When a 2D form of HfTaSe$_4$ is calculated with PBEsol, the lattice parameter a is 3.556 angstrom, the unit-cell edge length b is 6.184 angstrom, the mean nearest-neighbor separation is 2.602 angstrom and the geometric thickness (center to center of the outermost atoms) is 3.253 angstrom.

When orthorhombic HfVTi$_2$O$_8$ (Cmm2) (+1% equibiaxial strain in (100)) is calculated with PBEsol, the lattice parameter a is 6.492 angstrom, the unit-cell edge length b is 6.659 angstrom, the cell parameter along the c axis is 6.072 angstrom, the density is 5.734 g cm⁻³, the mean nearest-neighbor separation is 1.924 angstrom and the min. Hf–1NN distance is 2.059 angstrom.

When tetragonal SiIn (I$\bar{4}$m2) is calculated with PBE, the lattice parameter a is 5.389 angstrom, the cell parameter along the c axis is 2.981 angstrom, the density is 5.482 g cm⁻³, the mean nearest-neighbor separation is 2.796 angstrom and the shortest In nearest-neighbor distance is 2.796 angstrom.

We ran PBEsol on Cs2AuSbCl6 (P4/mmm) (at 2 GPa) and found that its lattice parameter a is 5.161 angstrom, its cell parameter along the c axis is 10.62 angstrom, its density is 4.681 g cm⁻³, its mean nearest-neighbor separation is 2.764 angstrom, its min. Cl–1NN distance is 2.580 angstrom and its longest Cl bond length in the first coordination shell is 2.717 angstrom.

We ran PBEsol on rhombohedral CsGeBr3 (R3m) and found that its lattice parameter a is 7.739 angstrom, its cell parameter along the c axis is 9.555 angstrom, its density is 4.476 g cm⁻³, its mean nearest-neighbor separation is 2.873 angstrom, its min. Ge–1NN distance is 2.623 angstrom and its longest Ge bond length in the first coordination shell is 2.869 angstrom. Experimentally, it has a = 7.905, c = 9.976 Å (powder X-ray diffraction).

We ran PBE on rhombohedral Ge$_5$Si$_9$ (R3m) (uniaxial strain ∥ [0001]: -1.5%) and found that its lattice parameter a is 3.941 angstrom, its cell parameter along the c axis is 66.39 angstrom, its density is 3.436 g cm⁻³, its mean nearest-neighbor separation is 2.382 angstrom, its min. Si–1NN distance is 2.345 angstrom and its longest Si bond length in the first coordination shell is 2.410 angstrom.

When hexagonal FePtAs (P$\bar{6}$2m) (-3.6% equibiaxial strain in (0001)) is calculated with PBE, the lattice parameter a is 7.116 angstrom, the cell parameter along the c axis is 3.077 angstrom, the density is 12.03 g cm⁻³, the mean nearest-neighbor separation is 2.461 angstrom, the min. Fe–1NN distance is 2.484 angstrom and the longest Fe bond length in the first coordination shell is 3.077 angstrom.

When tetragonal VMoC$_2$ (P4/mmm) is calculated with PBE, the lattice parameter a is 3.026 angstrom, the cell parameter along the c axis is 4.267 angstrom, the density is 7.262 g cm⁻³, the mean nearest-neighbor separation is 2.133 angstrom, the min. C–1NN distance is 2.133 angstrom and the longest C bond length in the first coordination shell is 2.140 angstrom.

When monoclinic Hf$_3$Ta$_2$NbC$_6$ (C2/m) (+1% equibiaxial strain in (001)) is calculated with PBE, the lattice parameter a is 16.89 angstrom, the unit-cell edge length b is 3.248 angstrom, the cell parameter along the c axis is 5.569 angstrom, the density is 12.26 g cm⁻³, the mean nearest-neighbor separation is 2.269 angstrom and the min. Hf–1NN distance is 2.306 angstrom.

When RuPd2Ni3Si3 (Amm2) (-1.5% biaxial strain in the (001) plane) is calculated with PBEsol, the lattice parameter a is 3.561 angstrom, the unit-cell edge length b is 9.862 angstrom, the cell parameter along the c axis is 6.192 angstrom, the density is 8.769 g cm⁻³, the mean nearest-neighbor separation is 2.313 angstrom and the min. Si–1NN distance is 2.246 angstrom.

We ran rev-vdW-DF2 on Mn2AsBr (R3m) and found that its lattice parameter a is 3.722 angstrom, its cell parameter along the c axis is 21.28 angstrom, its density is 5.167 g cm⁻³ and its mean nearest-neighbor separation is 2.475 angstrom.

When rhombohedral TaAsCl (R3m) is calculated with PBE+D3(BJ), the lattice parameter a is 3.080 angstrom, the cell parameter along the c axis is 42.23 angstrom, the density is 8.365 g cm⁻³, the mean nearest-neighbor separation is 2.617 angstrom, the min. Cl–1NN distance is 2.529 angstrom and the longest Cl bond length in the first coordination shell is 2.530 angstrom.